First-principles data

CsAgCl2 [Fddd] / DFT (PBE) / volume: 35 A^3/atom; vs experiment: CsAgCl2 (Cmcm): volume = 29.84 Å³/atom (diffraction)
Li2AuSb [F-43m] / r2SCAN meta-GGA / K_0: 61 GPa
(NO2)ClO4 [C2/c] / r²SCAN+D4 / volume: 13 A^3/atom
NiP2 [R-3] / HSE06 hybrid DFT / theoretical smallest direct gap: 1.37 eV; vs experiment: NiP2 (C2/c): band gap = 0.73 eV (optical absorption edge at room temperature)